Calculated properties

With PBEsol+SOC, we obtain for SnZr4C2Se (P-6m2, No. 187) a density of states within about 0.2 eV of the Fermi energy of 0.362 states/eV per atom. Calculations on BiCu2 (P63/mmc, No. 194) with rVV10 (remark: doubtful: it includes the strain energy of another functional's geometry) yield a formation energy of 0.37 eV/atom. With DD-PBE0, we obtain for C4H2N10O7 (Pc, No. 7) (under 6 GPa pressure) a calculated Eg of 3.97 eV. Calculations on VSe (vanadium monoselenide) (P63/mmc, No. 194) (-1% equibiaxial strain in (0001)) with DFT-r2SCAN (remark: not the ground state; doubtful: the average over energy may be far from the value at the Fermi level itself, and can even change the other way) yield a density of states within about 0.2 eV of the Fermi energy of 0.084 states/eV per atom. Calculations on Ga2BaB2O7 (Cmcm, No. 63) (-1.5% equibiaxial strain in (001)) with MACE-MPA-0 (machine-learned potential) yield an atomic volume of 12.7 Å³ per atom. As measured, unstrained Ga2BaB2O7 (Cmcm) has a volume of 12.36 Å³/atom (diffraction). Calculations on Cr3Si-type Nb3Sb (uniaxial strain ∥ [001]: +1%) with DFT-r2SCAN yield a density of states within about 0.2 eV of the Fermi energy of 0.496 states/eV per atom, an elastic strain energy of 1.510 meV per atom and a uniaxial stress σ (positive in tension) of 2.804 GPa. With DFT-PBEsol, we obtain for Ga2MgTe4 (P-42m, No. 111) a median optical transition energy of 3.728 eV. Calculations on CoSn2 (cobalt distannide) (I4/mcm, No. 140) with DFT-PBEsol yield a density of states within about 0.2 eV of the Fermi energy of 0.493 states/eV per atom. With PBEsol+SOC, we obtain for NiCaO2 (P4/mmm, No. 123) (under 4 GPa pressure) (remark: doubtful) a net magnetization of 0.11 μB/atom. Calculations on pyrochlore V2Lu2O7 (Fd-3m, No. 227) (under 8 GPa pressure) with DFT-r2SCAN yield a length of lattice vector a of 9.807 Å, a volumetric mass density of 7.941 g/cm3, a mean nearest-neighbour distance of 1.971 Å, a smallest first-neighbour distance of oxygen of 1.913 Å, a longest O–neighbour distance in the first coordination sphere of 2.123 Å and a relative change in volume ΔV/V0 of -3.358 %. Experimentally, V2Lu2O7 (cubic, Fd-3m) at ambient pressure has a = 9.923 Å. With AK13, we obtain for SnSi3O6 (R-3) an electron effective mass of 2.29 mₑ. With DFT-r2SCAN, we obtain for SnCoSc2Ge (C2/m, No. 12) an average distance from the Sn site to its 9 nearest neighbors of 2.897 Å. With vdW-DF-cx, we obtain for IrMg2O4 (P2/m, No. 10) a density of states within about 0.2 eV of the Fermi energy of 0.634 states/eV per atom and a largest atomic spin magnetic moment of 0.000 μB. With DFT (LDA), we obtain for InPd2La2 (P4/mbm, No. 127) a calculated Eg of 0.00 eV. Calculations on Co3Ni2Si5 (P4/mmm) with DFT-PBEsol yield a net magnetization of 0.09 μB/atom. With r2SCAN+SOC, we obtain for Ga2Ge3S3Te3 (R3m, No. 160) a density of states within about 0.4 eV of the Fermi energy of 0.215 states/eV per atom. Calculations on W2Sc2BC2 (P1, No. 1) (+1.6% equibiaxial strain in (001)) with DFT-HSE06 yield an atomic volume of 13.6 Å³ per atom. Calculations on CuNi4Pt3 (I4/mmm, No. 139) (under 15 GPa pressure) with DFT-HSE06 yield a density of states within about 0.2 eV of the Fermi energy of 0.393 states/eV per atom, a spin polarization near the Fermi level of -42.62 % and a largest atomic spin magnetic moment of 0.926 μB. Calculations on ordered Sn0.5Ge2.5N4 (F-43m, No. 216) (lattice parameters set to SnSi5N8 values) with DFT-HSE06 yield an electron effective mass of 0.38 mₑ. Calculations on Co5MoTaW (Cm, No. 8) (lattice parameters set to WTaMoRu5 values) with DFT (LDA) yield a density of states within about 0.2 eV of the Fermi energy of 1.241 states/eV per atom and a largest atomic spin magnetic moment of 0.000 μB. Calculations on Mn3CrMo4 (P4/mmm, No. 123) (+1% equibiaxial strain in (001)) with MACE-MPA-0 (machine-learned potential) yield an atomic volume of 13.5 Å³ per atom. Calculations on A-type Y2O3 (P-3m1) with r2SCAN+SOC yield a calculated Eg of 4.72 eV. Measurements on Y2O3 (cubic, Ia-3) find a band gap of 5.6 eV. With DFT-r2SCAN, we obtain for Al3Co2Nb3 (P-62m, No. 189) a formation energy of -0.28 eV/atom. With DFT-PBEsol, we obtain for NiPt4Fe5 (P4/mmm, No. 123) (uniaxial strain ∥ [001]: +0.75%) (remark: doubtful) an elastic strain energy of 0.518 meV per atom.